compound & space group & case & method & atomic volume [Å³ per atom] & lab value \\
\hline
monoclinic SSe8TeZn10 & Cm & (001) in-plane biaxial strain of -1% & PET-MAD-S 1.6 (machine-learned potential) & 22.6 & - \\
Cu3TeS3Cl & R3m & -0.5% biaxial strain in the (11-20) plane & DFT (PBE) & 20.5 & unstrained Cu3TeS3Cl (R3m): volume 20.34 Å³/atom (293 K, diffraction) \\
BiSb & P21/m & -3% uniaxial strain along [001] & MACE-MPA-0 (machine-learned potential) & 34.4 & - \\
Ca2Pb3Sn3 & P-4m2 & +1.5% biaxial strain in the (001) plane & DFT (PBEsol) & 27.7 & - \\
Mg3ZnO4 & Pm-3m & - & r2SCAN meta-GGA & 9.4 & - \\
rhombohedral ordered Sc0.5Al0.5N & R-3m & uniaxial strain ε = +3% along [11-20] & DFT (PBEsol) & 9.9 & - \\
cubic LaP12Ru4 & Im-3 & uniaxial strain ε = +1% along [001] & r2SCAN+D3(BJ)-ATM & 15.5 & - \\
rhombohedral ordered InTe0.5Se0.5 & R3m & - & RPBE+D3 & 33.9 & - \\
cubic BaO3Pb & Pm-3m & - & MACE-MPA-0 (machine-learned potential) & 16.5 & BaO3Pb (C2/m): volume 15.47 Å³/atom (diffraction) \\
rhombohedral CoFe & R-3m & - & DFT (PBEsol) & 10.7 & CoFe (Pm-3m): volume 11.66 Å³/atom (diffraction) \\
AlAs & - & (110) in-plane biaxial strain of -0.8% & CHGNet 0.3.0 (machine-learned potential) & 23.4 & unstrained AlAs (F-43m): volume 22.67 Å³/atom (diffraction) \\
Zn5S4Se & R3m & - & vdW-DF-cx & 20.1 & - \\
tetragonal AsBaY & I4/mmm & (110) in-plane biaxial strain of +1% & DFT (PBE) & 29.6 & - \\
thiospinel Co2NiS4 & - & - & DFT (PBEsol) & 13.9 & - \\
monoclinic CN4Si2 & P21/m & uniaxial strain ε = +1% along [010] & MACE-MPA-0 (machine-learned potential) & 9.2 & - \\
monoclinic ordered W0.75Mo0.25 & C2/m & ordered Immm structure & PW91 & 16.1 & - \\
trigonal AlCu2InO4 & P-3m1 & - & LDA+U & 11.5 & - \\
trigonal B2NP & P3m1 & (11-20) in-plane biaxial strain of -1% & GFN1-xTB (tight binding) & 8.8 & - \\
orthorhombic Cd2CuO3 & Immm & - & MACE-MPA-0 (machine-learned potential) & 12.6 & - \\
trigonal CSi & P3m1 & (10-10) in-plane biaxial strain of +1.5% & EDIP (force field) & 10.6 & unstrained CSi (R3m): volume 10.33 Å³/atom (diffraction) \\
BaSrNiWO6 & F-43m & +0.8% uniaxial strain along [001] & PET-OMat-S (machine-learned potential) & 13.4 & - \\
cubic Br2Lu & Fm-3m & - & PET-OMAD-S (machine-learned potential) & 26.1 & - \\
alumotantite (AlO4Ta) & - & - & DFT (PBEsol) & 10.0 & volume 10.06 Å³/atom (diffraction) \\
tetragonal Cd2Se3Zn & I-4m2 & - & Stillinger-Weber (force field) & 25.9 & - \\
cubic ordered Sc0.75Ga0.25N & Pm-3m & - & DFT (PBE) & 11.2 & - \\
BN & F-43m & - & PBE+D3 & 5.9 & volume 5.91 Å³/atom (diffraction) \\
hexagonal CuNi & P-6m2 & - & EAM (force field) & 11.5 & - \\
orthorhombic MgPbS6Zr2 & Pmm2 & (100) in-plane biaxial strain of -1% & PET-OMAD-S (machine-learned potential) & 26.9 & - \\
monoclinic AsB6P5 & Cm & - & optB88-vdW & 12.5 & - \\
hexagonal ordered W0.5Mo0.5S2 & P-6m2 & under an applied pressure of 1.5 GPa & PBE+D3(BJ) & 16.9 & - \\
2H-AlP & - & - & DFT-LDA & 20.1 & - \\
rhombohedral C2CrNiO6 & R-3 & - & DFT (PBE) & 9.6 & - \\